DFT results

BLYP run on As2In3Sb in P1, neutral antisite arsenic on the antimony sublattice (AsSb) (site 2 of 2), 24-atom supercell, referenced to the pure elements (remark: doubtful: it includes the strain energy of another functional's geometry) finished: E_form = -0.64 eV
rVV10 run on FePTe3 in C2/m finished: ΔEf = 0.04 eV per atom
LDA run on tungsten chromium nitride (WCrN2) in I4mm (remark: doubtful: it includes the strain energy of another functional's geometry) finished: ΔEf = -0.55 eV per atom
PBE run on CaMgH4 in P21/m, neutral Ca-on-Mg antisite, 24-atom cell finished: mean outward NN displacement Δr around the defect = 0.179 Å, maximum host-atom displacement Δr_max = 0.482 Å
PBE run on dhcp Pd, neutral monovacancy (VPd) (site 1 of 2), +1% biaxial (0001) strain, 36-atom supercell, elemental reference states finished: E_form = 1.25 eV
PBE+D3 run on C3GeSi4 in P-43m, neutral vacant carbon site (VC), 64-atom supercell, referenced to the pure elements (remark: doubtful: it includes the strain energy of another functional's geometry) finished: E_form = -0.29 eV
r2SCAN+rVV10 run on monoclinic O2Zr, (010) surface plane, film thickness 5.2 Å (remark: doubtful: it includes the strain energy of another functional's geometry) finished: surface formation energy = 2.76 J/m2; vs measured: O2Zr (monoclinic, P21/c): mean surface energy 1.9 J/m² (surface enthalpy, derived from experimental data)
PBE+D3 run on BiInSb2Te6 in Cm, 2D sheet, 2 layers thick (remark: doubtful) finished: IP = 4.42 eV
PBEsol run on zinc blende CSn in F-43m, (110) surface plane, hydrogen-terminated film, 7.1 Å thick finished: IP = 4.56 eV
PBE run on intermetallic Sc2PtZn, (110)-oriented slab, thickness ~9 Å, Lu replacing the outermost Sc atoms finished: calculated energy gap = 0.00 eV
PET-OMAD-S (machine-learned potential) run on ordered TlGaSe0.5Te0.25S1.25 in Pm finished: ΔEf = -0.54 eV per atom
r2SCAN+D3(BJ) run on rutile MgF2 in P42/mnm, (001) surface, 7.5 Å film (remark: doubtful: it includes the strain energy of another functional's geometry) finished: surface formation energy = 1.34 J/m2
PBEsol run on ordered Mg0.75Zn0.25SiN2 in P1, neutral vacant nitrogen site (VN) (site 4 of 8), 32-atom supercell, referenced to the pure elements finished: E_form = 5.45 eV
PET-OMAD-S+D3(BJ) (machine-learned potential) run on In2SeS in R3m finished: lowest Γ-point phonon frequency excluding acoustic modes (imaginary reported as negative) = 24.83 cm-1
PBEsol run on Cd6S3SeTe2 in P3m1, cadmium-site manganese (MnCd) (site 6 of 6), site fraction 1/18 finished: length of lattice vector a = 4.285 Å, c-axis lattice parameter = 21.09 Å, mean distance between the dopant and its 4 nearest neighbours = 2.473 Å, change in average atomic volume = -0.902 %
HSE06@PBE run on alpha-Ga2O3, (0001) surface plane, film thickness 4.5 Å finished: electron affinity = 3.58 eV; vs measured: Ga2O3 (C2/m): electron affinity 4 eV
HSE03 run on ordered In0.5Ga0.5Se in P-3m1, 2D sheet, 2 layers thick finished: IP = 5.84 eV
PBEsol run on Cd3HgTe4 in P-43m finished: elastic-constant Debye temperature TD = 152.3 K
PBE run on CGe2Si3 in I-4m2, (100) surface plane, film thickness 7.2 Å finished: E_vac − EF = 4.65 eV
r2SCAN run on monoclinic O3W in P21/c, neutral vacant oxygen site (VO) (site 3 of 6), periodic cell with 32 atoms (remark: doubtful) finished: net spin magnetization integrated over the cell = 0.222 Bohr magnetons, maximum local spin moment = 0.063 Bohr magnetons
PBEsol run on wolframite-type MnO4W, (001) surface plane, film thickness 5.0 Å finished: mean nearest-neighbour distance = 1.821 Å, extent of the slab's atomic coordinates along the surface normal = 4.275 Å, shortest interatomic contact = 1.787 Å
SevenNet-l3i5 (machine-learned potential) run on zinc blende AsB, (110) surface plane, film thickness 20.4 Å finished: surface formation energy = 1.01 J/m2
PBE run on CNNb2 in P3m1, (11-20) surface plane, film thickness 8.1 Å finished: E_vac − EF = 3.86 eV
r2SCAN run on ordered Ga0.75Al0.25Sb0.25P0.25As0.5 in Pm (remark: doubtful: it includes the strain energy of another functional's geometry) finished: ΔEf = -0.43 eV per atom
PBE+D3(BJ) run on tantalum tungsten selenide (TaW3Se8) in P-6m2 finished: N(E) within ~0.4 eV of EF = 0.204 states/eV per atom
r2SCAN run on wurtzite CdS in P63mc, (11-20) surface, 8.4 Å film finished: IP = 6.38 eV; vs measured: CdS (P63mc): ionisation energy 7.26 eV (photoemission)
PBE+D4 run on InGaSb2 in Cm (remark: doubtful: it includes the strain energy of another functional's geometry) finished: ΔEf = 0.00 eV per atom
PBEsol run on GeSi5 in I-4m2 finished: length of lattice vector a = 3.873 Å, c-axis lattice parameter = 16.43 Å
PBE run on titanium chromium nitride (TiCrN2) in P4/mmm, (110) surface plane, film thickness 6.3 Å finished: N(E) within ~0.2 eV of EF = 0.365 states/eV per atom, degree of spin polarisation around EF = 24.23 %, maximum local spin moment = 2.518 Bohr magnetons
PBEsol run on SrTa3C6 in R3m finished: calculated energy gap = 0.00 eV
PBEsol run on cobalt blue (Al2CoO4), cobalt-site silver (AgCo), site fraction 1/8 (remark: doubtful: the moment doesn't fit the electron count, so bands are partly filled on this k-mesh) finished: net spin magnetization integrated over the cell = 2.812 Bohr magnetons, maximum local spin moment = 2.381 Bohr magnetons
PBE+D3(BJ) run on lithium indium telluride (LiInTe2) in P3m1, (11-20) surface plane, film thickness 9.2 Å finished: IP = 5.37 eV